Computed values

Compound  Symmetry  System  observed  Functional  Result
Gd2HfCu9  R-3m  -  -  PBE+U  formation energy per atom -0.06 eV per atom
TiIrO₄  #119  +2% [110] uniaxial strain  -  CHGNet 0.3.0 (machine-learned potential)  energy difference ΔE with respect to the unstrained lattice 1.165 meV per atom; longitudinal stress in uniaxial tension (+) or compression (−) 1.496 GPa
Cu2PbGeSe4  I-4  -  -  DFT-PBE  lattice parameter along the a axis 5.895 Å; lattice constant c 12.06 Å; theoretical density 5.730 g/cm³; mean nearest-neighbour distance 2.522 Å; shortest Cu–X distance (X in the first shell) 2.454 Å; longest Cu–neighbour distance in the first coordination sphere 2.501 Å
PbZn₄Se₅  #139  -  -  MACE-MPA-0 (machine-learned potential)  formation energy per atom -0.37 eV per atom
Li2ZnTiH8  P-1  at 15 GPa  -  DFT-PBEsol  volume 6.0 Å³/atom
ordered Zn₀.₅Cd₀.₅O  #123  biaxially strained by +1.2% in the (100) plane  -  DFT-PBEsol  volume 11.6 Å³/atom
ordered Mg₀.₅Zn₀.₅O  #160  -4.5% equibiaxial strain in (0001), other strain components zero  Mg0.5Zn0.5O (alloy, P63mc): band gap 4.5 eV (film)  DFT-PBE  computed bandgap energy 1.80 eV
HfSnS₄  #115  at a pressure of 3 GPa  -  r2SCAN+rVV10  electronic DOS in a window of about ±0.2 eV centered on the Fermi energy 0.061 states/eV per atom